First-principles data

Sr3Sn2O7 (Cmcm) by PBE0@PBE -> calculated band gap 4.75 eV
In2Ga2SSe3, 2D form by PBE+D3(BJ) -> calculated band gap 1.55 eV
ZrV2SSe5 (P3m1), -1.2% isotropic strain within the (0001) plane by PBE+D3(BJ) -> calculated band gap 0.00 eV
WSSe (P-6m2) by TPSS -> calculated band gap 0.81 eV [lab value: WSSe (P3m1): optical gap 1.84 eV (film, 1 layer, photoluminescence band centre)]
AuBiNb2O6 (Pmm2), -4.5% biaxial strain in the (100) plane by GGA-PBEsol -> calculated band gap 0.69 eV
ReWS3Se, sheet, on the lattice of NbWS3Se by GGA-PBE -> calculated band gap 0.00 eV
NbPtSe4 (C2/m) by PBE+D3(BJ) -> calculated band gap 0.00 eV
SrIn2Ag (P4/mmm), ε_[100] = +3%, uniaxial by GGA-PBEsol -> calculated band gap 0.00 eV
GaBNAs (P-6m2), under 0.5 GPa pressure by PBE+D4 (remark: doubtful: the gap is so narrow that the bands may be crossed or inverted) -> calculated band gap 0.13 eV
Rb4HfPtBr12 (P-3m1) by optB86b-vdW -> calculated band gap 1.40 eV
ScSbSe2Te (R3m), ε_[1-100] = +1.5%, uniaxial by HSEsol -> calculated band gap 0.70 eV
GeSi5 (P3m1), under 1 GPa pressure by GW (G0W0@PBE) -> calculated band gap 0.93 eV
tetragonal perovskite PbTiO3, ε = +1.6% along [001], all other strain components zero by GW (G0W0@PBE) -> calculated band gap 3.40 eV
W2Mo2SSe7 (Cm), +0.75% isotropic strain within the (100) plane by GFN1-xTB (tight binding) -> calculated band gap 1.07 eV
InBP2 (P-4m2), +3% isotropic strain within the (001) plane by r²SCAN (remark: doubtful: the gap is so narrow that the bands may be crossed or inverted) -> calculated band gap 0.04 eV
Mg2SSe (P3m1), +2% uniaxial strain along [0001], other dimensions held by GW (G0W0@PBE) -> calculated band gap 4.27 eV
Pd3P2S8 (P-3m1), ε_[1-100] = +1.5%, uniaxial by HSE06@PBE -> calculated band gap 2.53 eV [lab value: unstrained Pd3P2S8 (trigonal, P-3m1): optical gap 2.2 eV (approximate)]
LaY (P-6m2), biaxially strained by +3.6% in the (0001) plane, cell otherwise fixed by SCAN -> calculated band gap 0.00 eV [lab value: unstrained LaY (phase not stated): band gap 0 eV (a metal, no gap)]
Y2GeSiO7 (Cm), +2% uniaxial strain along [001] by WC -> calculated band gap 4.47 eV
B1 RbBr, under 2 GPa pressure by AM05 -> calculated band gap 4.62 eV [lab value: RbBr (NaCl structure, Fm-3m) at ambient pressure: band gap 7.2 eV]
GeHfO4 (Cmmm) by GGA-PBE -> calculated band gap 1.44 eV
ordered Zr0.4Ti0.6N (I4/mmm), -1.5% isotropic strain within the (001) plane by r²SCAN -> calculated band gap 0.00 eV
Pt3Pd3GeSi2 (P-62m) by LAK -> calculated band gap 0.00 eV
AgTe (F-43m) by GGA-PBE -> calculated band gap 0.00 eV [lab value: AgTe (orthorhombic, Pnma): band gap 0.73 eV]